DFT results

According to r²SCAN, MgCu$_2$GeTe$_4$ [#82] has a bulk modulus B of 49 GPa.
At the r²SCAN level, H in an interstitial position in Ti$_{26}$Nd$_4$N$_{39}$ [#12] (remark: 4f moments left out) shows an interstitial hydrogen binding energy of 1.98 eV, a relaxation volume of one H interstitial of -0.6 Å3 and a ΔM$_{tot}$ of the cell on adding one H atom of 0.00 μB.
According to HSE, Sn$_2$TiO$_6$ [#136] has a computed E$_g$ of 3.54 eV.
According to rev-vdW-DF2, Ac6O5I6 [Pmm2] has a D$_{calc}$ of 7.38 g/cm³ and a decomposition energy ΔE$_d$ (compound minus competing phases) of 16 meV/atom.
According to HSE, TiSc$_2$O$_5$ [#11] has a total magnetic moment per atom of 0.00 μB/atom.
At the HSEsol level, TaHfLuO$_6$ [#19] shows an average volume per atom of 12.0 Å³/atom.
At the r²SCAN+U level, Nb$_{15}$CrNi$_8$O$_{48}$ [#1] (remark: the magnetic order is undecided) shows a total magnetic moment per atom of 0.04 μB/atom.
According to r²SCAN, the (100) surface of NaAlO2 [Pna21] has a surface formation energy of 1.42 J/m².
According to an estimate of Ce³⁺'s light (r²SCAN+U ΔSCF and a learned potential's force constants), GdBaO$_2$F [#74] has a predicted Stokes shift ΔS of the Ce³⁺ activator of 0.24 eV and a predicted full width at half maximum of each of the two Ce³⁺ emission sub-bands at 300 K of 210 meV.
At the r²SCAN level, Ti$_5$Si$_3$Te [#15] shows a total magnetic moment per atom of 0.00 μB/atom.
According to G0W0@r²SCAN (with r²SCAN's spin-orbit coupling added), CdSr$_2$S$_2$F$_2$ [#137] has a computed G0W0+SOC direct band gap of 4.12 eV and a computed G₀W₀+SOC gap difference E$_g$(direct) − E$_g$(fundamental) of 0.00 eV.
At the r²SCAN level, a dilute As impurity in MnP-type NiGe shows an E$_{sol}$(As) of -0.18 eV, an As solution enthalpy at saturation of 0.12 eV, a misfit volume of As of 1.0 Å3 and a ΔH$_{sol}$(saturation) − ΔH$_{sol}$(elemental reference) of 0.30 eV.
According to G0W0 with spin-orbit coupling, BeGeAsP [Cc] has a computed E$_g$ of 1.54 eV.
According to r²SCAN, Hf$_2$LaNaO$_6$ [#31] has a r2SCAN-calculated ε$_{inf}$ of 4.24.
According to r²SCAN, Hf$_2$ScHgN$_2$ [#194] has a heat of formation of -1.44 eV per atom.
According to r²SCAN, LiBaMgAlSiN4 [I-4] has a D$_{calc}$ of 4.28 g/cm³, a decomposition energy ΔE$_d$ (compound minus competing phases) of 139 meV/atom and a cohesive energy E$_c$ of 4.75 eV per atom.